[DFT (r2SCAN)] NaBi₂ intermetallic (space group Fd-3m), K_Na, 6.25% K doping: unit-cell parameter a = 9.340 Å
[DFT (LDA)] ordered ScP₀.₅As₀.₅ (space group R-3m), N_P, 1 in every 13 substituted: D(E) averaged from about 0.4 eV below to about 0.4 eV above E_F = 0.170 states/eV per atom
[DFT (PBEsol)] yttrium iridium oxide Y₅Ir₂O₁₂ (space group C2/m): unit-cell parameter a = 12.21 Å, unit-cell parameter b = 5.954 Å, c = 7.114 Å, theoretical density = 6.857 g/cm^3, mean NN distance = 2.112 Å, lattice parameter β (conventional cell) = 107.0 °
[DFT (r2SCAN)] NaHCN₂ (space group Pbcm), Ga_C, 1 in every 8 substituted: net magnetic moment of the simulation cell (spin only) = 1 Bohr magnetons, largest local spin magnetic moment μ_spin = 0.569 Bohr magnetons
[rMS-RPBEl] hcp Ni (space group P63/mmc): D(E) averaged from about 0.4 eV below to about 0.4 eV above E_F = 1.301 states/eV per atom, spin polarization near the Fermi level = -72.62 %, largest local spin magnetic moment μ_spin = 0.683 Bohr magnetons [experiment: Ni (Fm-3m): ordered moment 0.6 μB (for Ni, reduced to saturation at 0 K)]
[BLYP] zirconium niobium nitride Zr₄NbN₄ (space group I4/m) (remark: doubtful: it includes the strain energy of another functional's geometry): ΔE_f = -1.4 eV per atom
[DFT (PBEsol)] calcium lanthanum oxide CaLa₂O₂ (space group I4/mmm), (100) surface, 8.2 Å thick film: electron work function = 2.5 eV
[DFT (r2SCAN)] In₄Ga₂As₃Sb₃ (space group Pm), neutral Ga_Sb (next to 4 In), 24-atom supercell: D(E) averaged from about 0.4 eV below to about 0.4 eV above E_F = 0.157 states/eV per atom
[DFT (r2SCAN)] thallium nickel gallium fluoride TlNiGaF₆ (space group P312), neutral Oᵢ, 27-atom supercell: theoretical widest gap in the density of states around E_F = 3.027 eV, theoretical highest occupied to lowest unoccupied eigenvalue gap = 3.027 eV
[DFT (r2SCAN)] hafnium tantalum niobium carbide Hf₂Ta₃Nb₂C₇ (space group I4mm), N_C (site 6 of 7), 2.86% N doping: unit-cell parameter a = 3.190 Å, c = 31.61 Å, ⟨d_NN⟩ (dopant site, 6-fold coordination) = 2.283 Å, lattice volume change on a per-atom basis = -0.102 %
[MACE-MPA-0 (machine-learned potential)] (100) CeCuOS surface (space group P4/nmm), 3.8 Å thick film: E_surf = 0.6 J m-2
[DFT (PBEsol)] HoTl₃ intermetallic (space group Pm-3m): unit-cell parameter a = 4.698 Å, theoretical density = 12.46 g/cm^3, mean NN distance = 3.322 Å, minimum distance between any two atoms = 3.322 Å [experiment: a = 4.667 Å (ordered Cu3Au type)]